{"compound": "C₈H₅IN₂O₆", "space_group": "P1̄, no. 2", "method": "DFT-LDA", "remark": "doubtful", "harmonic mean of the directional hole effective masses [m_e]": 7.266}
{"compound": "Li₃N", "space_group": "Cmcm, no. 63", "method": "HSE06 hybrid DFT", "ρ [g/cm3]": 1.740, "mean nearest-neighbour (NN) spacing [Å]": 2.036, "a-axis lattice constant [Å]": 3.505, "b-axis lattice constant [Å]": 6.074, "c-axis lattice parameter [Å]": 6.247, "shortest Li–X distance (X any atom) [Å]": 2.021, "experiment": "Li3N (P6/mmm): density 1.3 g/cm³"}
{"compound": "Al₅Ni₄Ta", "space_group": "P4/mmm, no. 123", "system": "(001) in-plane biaxial strain of +1%", "method": "r2SCAN meta-GGA", "density of states N(E) averaged over approximately E_F ± 0.2 eV [states/eV per atom]": 0.385, "strain energy [meV per atom]": 1.405, "mean in-plane stress (negative in compression) [GPa]": 2.206}
{"compound": "Ga₂Cu₂ZrHf", "space_group": "P6̄m2, no. 187", "method": "BEEF-vdW", "density of states N(E) averaged over approximately E_F ± 0.4 eV [states/eV per atom]": 0.685}
{"compound": "Nb2CrMo", "space_group": "P4/mmm", "method": "r2SCAN meta-GGA", "ρ [g/cm3]": 8.796, "mean nearest-neighbour (NN) spacing [Å]": 2.735, "a-axis lattice constant [Å]": 4.460, "c-axis lattice parameter [Å]": 3.167, "mean distance d_avg of the 8 nearest atoms from the Nb site [Å]": 2.735}
{"compound": "Al2B3As3Sb2", "space_group": "Imm2", "method": "PET-OMat-S (machine-learned potential)", "volume per atom [Å³/atom]": 19.5}
{"compound": "V4CuAgGa2", "space_group": "Pm", "method": "DFT (PBEsol)", "volume per atom [Å³/atom]": 13.7}
{"compound": "Mg3V2O8", "space_group": "R-3m", "method": "r2SCAN meta-GGA", "E_f [eV per atom]": -2.73}
{"compound": "PbSnSi₄CGe₅", "space_group": "R3, no. 146", "system": "(0001) in-plane biaxial strain of +1.6%", "method": "PET-MAD-S 1.6 (machine-learned potential)", "volume per atom [Å³/atom]": 22.0}
{"compound": "PtMo₃S₇Te", "space_group": "Pm, no. 6", "system": "uniaxial strain ε = -1.2% along [100]", "method": "rev-vdW-DF2", "strain energy [meV per atom]": 1.341, "uniaxial tensile stress (negative in compression) [GPa]": -1.746}
{"compound": "AuAgCs₂Te₂", "space_group": "P6̄m2, no. 187", "method": "r2SCAN meta-GGA", "bulk modulus [GPa]": 28}
{"compound": "Ag₂SrBaPSb", "space_group": "Imm2, no. 44", "method": "DFT (PBEsol)", "E_f [eV per atom]": -0.74}
{"compound": "Nb2Al", "space_group": "I4/mmm", "method": "r2SCAN meta-GGA", "volume per atom [Å³/atom]": 17.4}
{"compound": "AuCoLa₂Mg", "space_group": "P4/mmm, no. 123", "method": "MACE-MPA-0 (machine-learned potential)", "elastic stiffness coefficient c44 [GPa]": 10.70, "Poisson's ratio (Voigt–Reuss–Hill average)": 0.347, "isotropic aggregate V_P [km s⁻¹]": 2.989, "polycrystalline shear wave velocity [km s⁻¹]": 1.447, "Debye temperature from elastic wave velocities [K]": 162.4}
{"compound": "Ga₂NbHf₂", "space_group": "P4/mbm, no. 127", "method": "PET-OMat-S (machine-learned potential)", "lowest Γ-point phonon frequency excluding acoustic modes (imaginary reported as negative) [cm⁻¹]": 63.33}
{"compound": "Cu₃Sr₂O₅", "space_group": "Immm, no. 71", "system": "-2.25% biaxial strain in (001), no Poisson relaxation", "method": "PBEsol+DMFT", "largest long-lived d-shell local moment in the paramagnetic state [μB]": 0.768, "maximum short-time (τ = 0) d-shell moment [μB]": 0.943}
{"compound": "C₃H₉ClSi", "space_group": "P2₁/m, no. 11", "method": "r2SCAN+rVV10+SOC", "E_f [eV per atom]": -0.38}
{"compound": "Sc₃S", "space_group": "R3̄c, no. 167", "method": "DFT (PBEsol)", "E_f [eV per atom]": -0.91}
{"compound": "Cl", "space_group": "Cmce, no. 64", "system": "at 1.5 GPa", "method": "r2SCAN+D3(BJ)", "remark": "without LO-TO splitting", "highest phonon wavenumber at q = 0 (without LO–TO splitting) [cm⁻¹]": 498, "experiment": "Cl (Cmce) at ambient pressure: highest zone-centre phonon 540 cm⁻¹ (15 K, Raman spectroscopy)"}
{"compound": "Nb3NiO8", "space_group": "Cm", "method": "HSE06 hybrid DFT", "density of states N(E) averaged over approximately E_F ± 0.4 eV [states/eV per atom]": 0.092, "spin polarisation near the Fermi level [%]": -0.15, "max. atomic spin moment m_s [μB]": 1.738}
{"compound": "Be₃MgPo₄", "space_group": "P4̄3m, no. 215", "method": "BEEF-vdW", "volume per atom [Å³/atom]": 28.9}
{"compound": "Pb3NiO4", "space_group": "R-3c", "method": "HSE06 hybrid DFT", "computed band gap [eV]": 2.25}
{"compound": "Cr₃W₃C₂N₄", "space_group": "P3m1, no. 156", "method": "r2SCAN meta-GGA", "volume per atom [Å³/atom]": 9.6}
{"compound": "delafossite AlAgO₂", "space_group": "R3̄m, no. 166", "system": "uniaxial strain ε = -1.5% along [112̄0]", "method": "DFT (PBEsol)", "conduction-band effective mass [m_e]": 0.50}
{"compound": "FeMnGe₂", "space_group": "P4/mmm, no. 123", "method": "PET-OMat-S (machine-learned potential)", "remark": "without LO-TO splitting", "highest phonon wavenumber at q = 0 (without LO–TO splitting) [cm⁻¹]": 278}
{"compound": "GaAu₆Pd", "space_group": "I4/mmm, no. 139", "method": "r2SCAN meta-GGA", "computed band gap [eV]": 0.00}
{"compound": "RhTl₂F₆", "space_group": "Fm3̄m, no. 225", "method": "rev-vdW-DF2", "density of states N(E) averaged over approximately E_F ± 0.2 eV [states/eV per atom]": 0.774, "spin polarisation near the Fermi level [%]": -85.36, "max. atomic spin moment m_s [μB]": 0.589}
{"compound": "Ni₂Cu₄Au", "space_group": "P1̄, no. 2", "method": "HSE06 hybrid DFT", "lowest Γ-point phonon frequency excluding acoustic modes (imaginary reported as negative) [cm⁻¹]": 110.3}
{"compound": "SnIn₂Ni₅", "space_group": "I4/mmm, no. 139", "method": "r2SCAN meta-GGA", "E_f [eV per atom]": -0.03}
{"compound": "SrAu2SnSe4", "space_group": "I222", "system": "at 4 GPa", "method": "r2SCAN meta-GGA", "volume per atom [Å³/atom]": 25.6}
{"compound": "NiPt₂Ti₂ZrGe₃", "space_group": "Cm, no. 8", "method": "PET-OMat-S+D3(BJ) (machine-learned potential)", "volume per atom [Å³/atom]": 17.1}
{"compound": "ScTiMn4", "space_group": "F-43m", "system": "spins up-up-down-down", "method": "r2SCAN meta-GGA", "remark": "doubtful: it includes the strain energy of another functional's geometry", "ΔE vs. the calculation with initially parallel spins [meV per Mn atom]": -146.9}